PBE run on NbS2, two-dimensional structure, biaxial strain ε∥ = +2% finished: density of states at the Fermi level = 0.987 states/eV per atom, mean in-plane stress, positive in tension = 2.774 N/m
SevenNet-0 (machine-learned potential) run on hexagonal Ni2In finished: volume = 14 Å³ per atom; vs observed: volume 12.97 Å³/atom (diffraction)
PBEsol run on SrSc2HfO6 (space group Imm2), 16 GPa finished: electron effective mass = 1.29 electron masses
PBEsol run on L11 NiCu, uniaxial [0001] strain of +3%, laterally clamped finished: mean distance to the nearest neighbour = 2.473 Å, shortest distance from Ni to its first shell of neighbours = 2.473 Å, longest distance from Ni to its first shell of neighbours = 2.535 Å
HSE06@PBE run on Sr2HfSnO6 (space group C2/m), biaxially strained by +1% in the (001) plane finished: computed band gap = 5.4 eV
HSEsol run on CdCl2 (space group R-3m) finished: computed band gap = 4.5 eV; vs observed: band gap 6.4 eV (single crystal, near-normal-incidence reflectance)
r²SCAN run on Sn3Ge2Si9 (space group R3m) finished: density of states within about 0.4 eV of the Fermi level = 0.120 states/eV per atom
LDA run on GeZr3O8 (space group Pmm2), on the lattice of HfZr3O8 finished: computed smallest direct gap = 1.730 eV
LDA run on Ba4HfSnO8 (space group C2/m) (remark: doubtful) finished: hole mass (harmonic mean over directions) = 1.605 m_e
PET-OMat-S (machine-learned potential) run on MgZnO2 (space group P-4m2), applied [110]–[001] shear of +1.8% finished: lowest optical phonon at the zone centre (negative if imaginary) = 110.3 cm⁻¹
PBE+U run on Gd2Cu9Mn3P7 (space group Pm) finished: lattice constant a = 9.544 Å, lattice constant b = 3.796 Å, lattice constant c = 9.551 Å, β of the conventional cell = 120.0 °
LDA run on BiSb3Se6, two-dimensional structure finished: formation energy = -0.2 eV per atom